Compound; Symmetry; System; expt.; Theory; Remark; Result
AlSiGeTaO8; I-4m2; +1% biaxial strain in the (001) plane, other dimensions held; -; DFT-LDA; -; "total energy per atom referenced to zero strain 3.104 meV per atom; mean biaxial stress (tension positive) 5.458 GPa"
L11 PtCu; R-3m; +2% uniaxial strain along [0001]; -; DFT (PBEsol); -; volume per atom 13.6 A^3/atom
BaCdF4; P4/mmm; -; -; GW (G0W0@PBE); -; calculated bandgap energy 6.44 eV
TaPtS4; P2/m; -; -; PBE+D3(BJ); -; ΔEf -0.66 eV atom⁻¹
Pb2AlTaO6; P4/mmm; -; -; LAK; -; directionally averaged hole effective mass (harmonic mean) 0.559 m₀
Ta2Nb3P5; C2/m; -; -; r2SCAN meta-GGA; -; "density 8.110 g cm⁻³; mean distance to the closest neighbouring atom 2.486 Å; lattice constant a 11.98 Å; lattice parameter b 3.553 Å; c lattice constant 8.723 Å; ∠(a, c) of the conventional cell 118.7 deg"
HfZr2TiSe8; P-4m2; -; -; r2SCAN meta-GGA; -; calculated bandgap energy 0.33 eV
cubic Li3Bi; Fm-3m; -; -; DFT (PBEsol); -; VRH Poisson's ratio 0.190
CdGeP2; R3m; +3% biaxial strain in the (0001) plane; -; r2SCAN+D3(BJ); -; "density of states N(E) averaged over approximately EF ± 0.2 eV 0.194 states/eV per atom; average Fermi velocity 3.322 10⁵ m/s"
PdNiGe; P3m1; +1.6% biaxial strain in the (0001) plane; -; MACE-MPA-0 (machine-learned potential); -; "total energy per atom referenced to zero strain 2.911 meV per atom; mean biaxial stress (tension positive) 1.812 GPa"
TiPtS3Se; -; two-dimensional crystal; -; HSE03; -; calculated bandgap energy 1.34 eV
Zn2SnGeO6; R3; -1.2% biaxial strain in the (0001) plane; -; DFT-LDA; -; (0001) out-of-plane strain 1.094 %
ZrNbO4; P4/mmm; -; -; DFT (PBE); -; volume per atom 10.8 A^3/atom
VN; P63/mmc; +0.5% biaxial strain in the (0001) plane; -; GFN1-xTB (tight binding); -; "total energy per atom referenced to zero strain 0.524 meV per atom; mean biaxial stress (tension positive) 1.168 GPa"
GaAlO3; R-3; -1.2% uniaxial strain along [0001]; -; DFT (PBE); -; "lattice constant a 4.946 Å; c lattice constant 13.25 Å; density 5.135 g cm⁻³; mean distance to the closest neighbouring atom 1.898 Å; min. Ga–1NN distance 1.933 Å; distance from gallium to the furthest atom in its first coordination sphere 2.122 Å"
Ni3Os; I4/mmm; -; -; DFT (PBE); without LO-TO splitting; top zone-centre optical mode 266 cm⁻¹
GaBNAs; P-6m2; at 1.5 GPa; -; r2SCAN+D3(BJ); -; relative volume change -6.401 %
AlB2P2Sb; P3m1; -; -; PBE+D3(BJ); -; lowest q = 0 optical phonon frequency ν_opt (minus sign if imaginary) 97.05 cm⁻¹
CsRbCu2Hf2N4; I-42m; +1.5% biaxial strain in the (001) plane, other dimensions held; -; optB88-vdW; -; "total energy per atom referenced to zero strain 5.931 meV per atom; mean biaxial stress (tension positive) 3.186 GPa"
Ba3HfPb2O9; P4/mmm; -; -; r2SCAN meta-GGA; -; "density 8.295 g cm⁻³; mean distance to the closest neighbouring atom 2.282 Å; lattice constant a 4.248 Å; c lattice constant 12.74 Å; mean Pb-site bond distance (CN = 4) 2.124 Å"
Al3As2Sb; I-4m2; -; -; r2SCAN meta-GGA; -; "density 3.908 g cm⁻³; mean distance to the closest neighbouring atom 2.509 Å; lattice constant a 4.136 Å; c lattice constant 17.51 Å; mean Al-site bond distance (CN = 4) 2.533 Å"
Cu2InGaO4; P-6m2; -0.75% uniaxial strain along [0001]; -; DFT (PBE); -; "total energy per atom referenced to zero strain 0.667 meV per atom; σ (uniaxial, tension positive) -2.217 GPa"
Ta3Nb4P7; C2/m; -; -; MACE-MPA-0 (machine-learned potential); -; compression modulus 177 GPa
B1 SrO; -; -; formation enthalpy -592 kJ/mol (298 K, Kubaschewski thermochemical tables); DFT-LDA; -; ΔEf -3.07 eV atom⁻¹
AlTaO4; I41/a; -; -; MS2; -; calculated Eg (direct) 3.732 eV
Ru11Co; Pmm2; -; -; WC; -; net magnetic moment μ 0.05 μ_B/atom
1T-HfSe2; P-3m1; +2% biaxial strain in the (0001) plane; unstrained HfSe2 (1T, P-3m1): smallest direct gap 2.02 eV (reflectivity); GW (G0W0@PBEsol); -; calculated Eg (direct) 1.993 eV
FeCoB2; Pmn21; +2.4% shear strain between [001] and [100]; -; MACE-MPA-0 (machine-learned potential); -; "total energy per atom referenced to zero strain 2.949 meV per atom; shearing stress (τ) 5.097 GPa"
GaFeO3; R-3; -; GaFeO3 (Pc2_1n, Pna21): ordered moment 4.5 μB (for Fe, Fe2 site); WC; -; largest atomic spin magnetic moment 3.851 μB
SnSi5; P3m1; +2.4% biaxial strain in the (0001) plane, other dimensions held; -; r2SCAN meta-GGA; -; lowest q = 0 optical phonon frequency ν_opt (minus sign if imaginary) 74.34 cm⁻¹
Fe3NiN; Pm-3m; on the lattice of Fe3PdN; -; MACE-MPA-0 (machine-learned potential); -; "longitudinal wave velocity of the polycrystalline aggregate 5.993 km/s; polycrystalline transverse sound velocity 3.251 km/s; Debye temperature from elastic constants 481.5 K"
LuTbCr4; F-43m; -; -; DFT (PBEsol); -; "density of states N(E) averaged over approximately EF ± 0.2 eV 2.194 states/eV per atom; near-EF spin polarization -48.04 %; largest atomic spin magnetic moment 6.008 μB"